First-principles data

As measured, GaP (F-43m) has an ionisation energy of 5.86 eV.
Task: estimate the PBEsol+D3(BJ) result for the (11-20) surface of wurtzite GaP [P63mc] (5.8 Å film).
Answer: valence band maximum below the vacuum level 5.69 eV

Task: estimate the HSE06@PBE result for a (112̄0)-oriented rhombohedral ordered Mg₀.₅Zn₀.₅O surface [R3̄m, #166] (9.0 Å thin film).
Answer: valence band maximum below the vacuum level 6.25 eV

When SnS2 (2H polytype, hexagonal layered, P-3m1) is measured, the ionisation energy is 6.44 eV (single crystal, (001) face, 300 K, XPS valence band and secondary electron cut-off).
Q: What does GGA-PBE give for the (001) facet of cubic tin(IV) sulfide (SnS₂) [Fd3̄m, #227] (5.3 Å thin film)?
A: The valence band maximum below the vacuum level is 5.94 eV.

Task: estimate the PBE+D3(BJ) result for a 2D form of trigonal ordered In₀.₅Ga₀.₅Se [P3m1, #156] (1 monolayer) (remark: doubtful).
Answer: valence band maximum below the vacuum level 5.84 eV

Q: What does GGA-PBE give for a 2D form of BiSbSeTe₂?
A: The valence band maximum below the vacuum level is 5.20 eV.

Q: What does GGA-PBE give for the (010) surface of BiSb3S2Te4 [Cm] (8.3 Å film)?
A: The valence band maximum below the vacuum level is 5.05 eV.

Q: What does GGA-PBEsol give for the (010) surface of KNa2Cl3 [Immm] (11.8 Å film)?
A: The valence band maximum below the vacuum level is 6.43 eV.

Task: estimate the r²SCAN result for the (112̄0) facet of gray antimony (Sb) (6.6 Å thin film).
Answer: valence band maximum below the vacuum level 4.83 eV

Task: estimate the optB88-vdW result for a (001)-oriented diamond cubic silicon surface (H-passivated thin film, t = 13.7 Å).
Answer: valence band maximum below the vacuum level 5.14 eV

Task: estimate the DFT-LDA result for a 2D form of monoclinic Sn₂TiS₆ [C2/m, #12] (layer count 2).
Answer: valence band maximum below the vacuum level 6.53 eV

Experimentally, SiO2 (amorphous) has an ionisation energy of 9.4 eV.
Q: What does GGA-PBE give for the (001) surface of stishovite (SiO2) [P42/mnm] (8.1 Å film)?
A: The valence band maximum below the vacuum level is 6.82 eV.

Q: What does HSE give for a (112̄0)-oriented trigonal ordered AlP₀.₅As₀.₅ surface [P3m1, #156] (7.9 Å thin film)?
A: The valence band maximum below the vacuum level is 6.12 eV.